monoclinic FeAsTe (P2_1/c, monoclinic) by MS0 → V/N 18 A^3/atom
hexagonal Hf2S (P6_3/mmc, hexagonal), -1.2% [11-20] uniaxial strain by r2SCAN meta-GGA → V/N 19 A^3/atom
monoclinic TiW2N3 (Cm, monoclinic) by r2SCAN meta-GGA → V/N 10 A^3/atom
tetragonal Pt2Si, -2% [001] uniaxial strain by r2SCAN meta-GGA → V/N 15 A^3/atom; vs experiment: unstrained Pt2Si (I4/mmm): volume 15.49 Å³/atom (diffraction)
BaPdTe2 (I-4m2) by WC → V/N 30 A^3/atom
hexagonal CsMgBr3 (P6_3/mmc, hexagonal) by HSE06 hybrid DFT → V/N 34 A^3/atom
trigonal MoNi2P2 (P-3m1, trigonal) by MACE-MPA-0 (machine-learned potential) → V/N 13 A^3/atom
hexagonal Co3Ni (P-6m2, hexagonal) by SOGGA11 → V/N 11 A^3/atom
orthorhombic CdMn2NAs (Cmcm, orthorhombic) by SevenNet-l3i5 (machine-learned potential) (remark: doubtful: it relaxed to a cell whose proportions differ from the given one's by over 8%) → V/N 15 A^3/atom
trigonal Cs2SnH6 (P-3m1, trigonal) by r2SCAN meta-GGA → V/N 18 A^3/atom
SrTaP2O8 (C2/m), +2% biaxial strain in the (001) plane by r2SCAN meta-GGA → V/N 14 A^3/atom
monoclinic InGaBAlP4 (Pm, monoclinic) by HSE06 hybrid DFT → V/N 19 A^3/atom
cubic HgTe (F-43m, cubic) by PBEsol+D3 → V/N 33 A^3/atom; vs experiment: volume 33.70 Å³/atom (diffraction)
cubic TiMo2 (Fd-3m, cubic) by HSE06 hybrid DFT → V/N 17 A^3/atom
TiMoN2 (P312) by PET-OMat-S (machine-learned potential) → V/N 10 A^3/atom
CeCuGe (P63/mmc), -1.6% biaxial strain in the (0001) plane by HSE06 hybrid DFT → V/N 21 A^3/atom; vs experiment: unstrained CeCuGe (P63/mmc): volume 20.97 Å³/atom (diffraction)